Measurements on NaMnVO4 (Pnma) find a = 9.563, b = 6.882, c = 5.316 Å (293 K, diffraction, on the paper's own axes).
Q: What does PBE+U give for NaMnVO4 (Pnma)?
A: The lattice constant a is 9.721 Å, the lattice constant b is 6.959 Å and the lattice constant c is 5.388 Å.